Computed values

* orthorhombic WMoO$_{6}$ (Amm2), strained +1.12% in shear between [010] and [001]: PBE (remark: doubtful) m$_{e}$* 0.47 mₑ
* trigonal SnPtSe$_{4}$ (P$\bar{3}$m1): PBE electronic density of states near the Fermi level (within about 0.4 eV) 0.183 states/eV per atom
* CdI2-type magnesium dibromide, ε$_{biax}$ = +0.5% in the (0001) plane: PET-OMat-S+D3(BJ) (machine-learned potential) ΔE vs. the undeformed cell 0.340 meV/atom, average in-plane normal stress (+ tensile, − compressive) 0.405 GPa
* trigonal HfZrS$_{4}$ (P$\bar{3}$m1), ε$_{biax}$ = +4.5% in the (0001) plane: PBE+D3(BJ) minimum optical phonon frequency ω$_{min}$ at the Γ point (imaginary modes negative) 27.05 1/cm
* orthorhombic TaTi$_{2}$Al$_{6}$ (C222): r2SCAN largest Ta–ligand distance in the first coordination shell 2.905 Å
* monoclinic NbSe$_{2}$Br$_{2}$ (C2/m), biaxially strained by +3.6% in the (001) plane, cell otherwise fixed: LDA m$_{e}$* 0.56 mₑ
* α-B (R-3m), -0.8% biaxial strain in the (10-10) plane: LDA calculated band gap 1.3 eV [measured: unstrained B (phase not stated): band gap 1.6 eV]
* SrTiO3 (Pm-3m), at 20 GPa: LDA (remark: without LO-TO splitting) maximum zone-center phonon frequency (no LO-TO splitting) 673 1/cm [measured: SrTiO3 (cubic perovskite, Pm-3m) at ambient pressure: highest zone-centre phonon 546 cm⁻¹ (earlier experimental reports)]